Calculated properties

B3LYP predicts that cadmium thiogallate (CdGa2S4) has a volume of 24.3 Å³ per atom. When it is measured, the volume is 22.37 Å³/atom (diffraction).

vdW-DF3-opt2 gives β-Cs2O4S a volume of 19.7 Å³ per atom. Measurements on it find a volume of 20.13 Å³/atom (diffraction).

DFT (LDA) gives SrHfO3 [Pnma] a volume of 13.1 Å³ per atom.

DFT (LDA) gives cubic Yb2Ti2O7 (ytterbium titanium oxide) [Fd-3m, #227] a volume of 11.0 Å³ per atom. Experimentally, Yb2Ti2O7 (Fd-3m) has a volume of 11.48 Å³/atom (293 K, diffraction).